DFT results

compound & space group & case & theory & modulus of rigidity [GPa] & elastic modulus (E) [GPa] & experiment \\
\hline
WNi2Ir & Pmn2_1 & - & DFT (r2SCAN) & 115 & 306 & - \\
Ti2Fe3Al & P6_3/mmc & - & DFT (r2SCAN) & 85 & 213 & - \\
Ti3AlC4 & Immm & - & DFT (r2SCAN) & 169 & 409 & - \\
GdZr2Ir3Sb3 & Imm2 & - & DFT (r2SCAN) & 58 & 154 & - \\
NaCaScF6 & P-6 & - & DFT (r2SCAN) & 46.9 & 121 & - \\
Mg3Bi2 & R32 & - & DFT (PBE) & 15 & 37 & Mg3Bi2 (P-3m1): shear modulus = 13.4 GPa (resonant ultrasound spectroscopy), Young's modulus = 36 GPa (by resonant ultrasound spectroscopy) \\
Cr2AsO6 & P4_2/mnm & - & DFT (PBE) & 115 & 294 & - \\
Li4Sc2MgB2 & P-6m2 & - & DFT (r2SCAN) & 21 & 52 & - \\
LiNi2AlO6 & C2/m & - & r²SCAN+rVV10 & 52 & 131 & - \\
MgNi2In3Sn2 & Amm2 & no spin & DFT (r2SCAN) & 30 & 79 & - \\
GdRu2Si2 & I4/mmm & - & r²SCAN+rVV10 & 88.3 & 224 & - \\
EuIr2 & P63/mmc & - & DFT (r2SCAN) & 73 & 194 & - \\
vanthoffite (Na6Mg(SO4)4) & - & - & r²SCAN+rVV10 & 27 & 67 & - \\
LuAu2Cd & Fm-3m & - & DFT (r2SCAN) & 26 & 73 & - \\
KBSe3 & Cc & non-spin-polarized & r²SCAN+rVV10 & 11.1 & 28.4 & - \\
Li2MnTeO6 & P-31c & - & r²SCAN+rVV10 & 42 & 111 & - \\
Ac2Ni2Sn & Immm & - & DFT (r2SCAN) & 24 & 65 & - \\
rock-salt lanthanum nitride & - & - & DFT (r2SCAN) & 72 & 183 & - \\
Al3O3(BO3) & P-3 & - & r²SCAN+rVV10 & 52.6 & 136 & - \\
Mg3Nb6O11 & P-3m1 & - & DFT (PBE) & 88 & 226 & - \\
BAsS4 & I-4 & - & DFT (r2SCAN) & 25 & 60 & - \\
Mo3Si2 & P4/mbm & non-spin-polarized & DFT (PBE) & 89 & 236 & - \\
lithium hexaboride & Pm-3m & - & DFT (PBE) & 67 & 172 & - \\
SrHgSn & P63mc & - & DFT (r2SCAN) & 23 & 57 & - \\